Simulation summary

According to r2SCAN, Cd2GeSe4 [I-42m] has a formation energy of -0.57 eV per atom.
According to DD-RSH-CAM, NaLiMg2B2N4 [C222] has a computed band gap of 4.97 eV.
According to PBEsol, Al₂ScB₂N₅ [Imm2] has a transverse speed of sound in a polycrystal of 4.830 km/s and an elastic Debye temperature of 774.9 K.
At the HSE06+BSE level, calcium dioxide [Immm] shows a binding energy of the lowest direct exciton of 2.142 eV.
At the PBEsol level, ilmenite-type calcium metaplumbate (remark: without LO-TO splitting) shows a highest zone-center phonon frequency of 536 cm⁻¹.
According to PBEsol, AuKICl [Cm] has a volume of 44.5 Å³ per atom.
According to M06-SX, α-silver gallate (at 5 GPa) has a computed smallest direct gap of 4.088 eV. Measurements on AgGaO2 (Pna21) at ambient pressure find a band gap of 2.19 eV (powder).
At the r2SCAN level, In₂YNaI₆ [R3] shows a volume of 43.2 Å³ per atom.